Simulation summary

Within HSE, tetragonal La2AsPO8 (No. 82) (+2% uniaxial strain along [100], other dimensions held) is found to have a calculated band gap of 6.3 eV.
Within PBEsol+DMFT, tetragonal Nb4In3 (No. 139) is found to have a calculated band gap of 0.0 eV.
Within r²SCAN, tetragonal WCr2PtC (No. 123) (-0.5% biaxial strain in the (001) plane) is found to have a calculated band gap of 0.0 eV.
C2H8ClN5O (P-1) (at 2 GPa) was studied in B3PW91, where its calculated band gap equals 6.1 eV.
Within OFR2, cubic Ba2FePtO6 (No. 225) (-0.8% biaxial strain in the (110) plane) is found to have a calculated band gap of 0.0 eV.
monoclinic C2H6Hg2O6S2 (No. 15) (at 1.5 GPa) was studied in HSE06+D3(BJ), where its calculated band gap equals 4.3 eV.
trigonal KSc2I6 (No. 162) was studied in rSCAN, where its calculated band gap equals 0.0 eV.
monoclinic Zr4PSe5 (No. 12) (+0.8% biaxial strain in the (001) plane) was studied in GGA-PBEsol, where its calculated band gap equals 0.0 eV.
monoclinic C22F14 (No. 14) was studied in HSE12, where its calculated band gap equals 1.3 eV. In the lab, C22F14 (P21/c) shows an optical gap of 1.78 eV (film, spectroscopic ellipsometry).
Within DD-RSH-CAM, triclinic C8H10N2O6 (No. 1) (at 3 GPa) is found to have a calculated band gap of 6.2 eV.
SrAuO2 (C2/m) (-1% uniaxial strain along [010]) was studied in HSE (remark: doubtful: the k-points may have missed a band edge, or a crossing of bands), where its calculated band gap equals 3.0 eV.
Within HSE, CaCdNb4O12 (C2/m) (-1.5% uniaxial strain along [010], other dimensions held) is found to have a calculated band gap of 4.9 eV.